Computed values

Calculations on rhombohedral Mg8LaSb6 [R-3, rhombohedral] with r2SCAN yield a volume of 27.6 Å^3/atom.

Calculations on hexagonal Ti3Cu2Pb3 [P-62m, hexagonal] with r2SCAN yield a volume of 18.8 Å^3/atom.

With rVV10, we obtain for orthorhombic V4Nb2MoWTe16 [Amm2, orthorhombic] a volume of 26.9 Å^3/atom.

Calculations on tetragonal Y2FeAl2Ga4 [I4/mmm, tetragonal] with r2SCAN yield a volume of 18.1 Å^3/atom.

With r²SCAN+D3(BJ), we obtain for V3Te4Se2 [Cm] a volume of 22.9 Å^3/atom.

Calculations on tetragonal LaY2Li3 [P4/mmm, tetragonal] with PBEsol yield a volume of 25.8 Å^3/atom.

Calculations on tetragonal LaNiBN [P4/nmm, tetragonal] with r2SCAN yield a volume of 12.9 Å^3/atom. Experimentally, it has a volume of 13.29 Å³/atom (diffraction).

With MACE-MPA-0 (machine-learned potential), we obtain for orthorhombic BaCaAl4Se4Te4 [C222, orthorhombic] a volume of 32.0 Å^3/atom.

With SevenNet-0 (machine-learned potential), we obtain for orthorhombic HfGaAlTl [F222, orthorhombic] a volume of 19.6 Å^3/atom.

Calculations on orthorhombic Hf2Ti2MoIr3 [F222, orthorhombic] with PBEsol yield a volume of 15.9 Å^3/atom.

Calculations on CrB-type WB with SevenNet-0 (machine-learned potential) yield a volume of 10.6 Å^3/atom. As measured, WB (I41/amd) has a volume of 10.27 Å³/atom (diffraction).

With PET-OMat-S (machine-learned potential), we obtain for Ti2TaRu3 [Cmmm] a volume of 15.1 Å^3/atom.

With r2SCAN, we obtain for CuZn3Ga [Cmcm] a volume of 14.3 Å^3/atom.

Calculations on monoclinic MnFe3B4 [Pc, monoclinic] with PBEsol yield a volume of 7.9 Å^3/atom.

With HSE06, we obtain for BiSbGe2O7 [C2] a volume of 14.5 Å^3/atom.

Calculations on Bi3SbSe4Cl4 [Cm] with LDA yield a volume of 27.6 Å^3/atom.

With r2SCAN, we obtain for cubic NbFeIrAl [F-43m, cubic] a volume of 14.2 Å^3/atom.

Calculations on orthorhombic BaCuSn2 [Cmcm, orthorhombic] with r2SCAN yield a volume of 27.4 Å^3/atom.

With r2SCAN, we obtain for rhombohedral Cd3ZnSTe3 [R3m, rhombohedral] a volume of 30.9 Å^3/atom.

Calculations on monoclinic ordered PbTe0.25Se0.75 [C2/m, monoclinic] with PET-OMAD-S (machine-learned potential) yield a volume of 30.1 Å^3/atom.

Calculations on tetragonal MgGa2SnAs4 [I-42m, tetragonal] with HSE06 yield a volume of 25.1 Å^3/atom.

With r2SCAN, we obtain for tetragonal ZrFe4Si2 [P4_2/mnm, tetragonal] (remark: doubtful) a volume of 13.3 Å^3/atom.

Calculations on Cs3KNa2As2 [C2/m] with r2SCAN yield a volume of 43.2 Å^3/atom.

With PET-MAD-S 1.6 (machine-learned potential), we obtain for tetragonal Y5RhAu4 [P4/mmm, tetragonal] a volume of 22.6 Å^3/atom.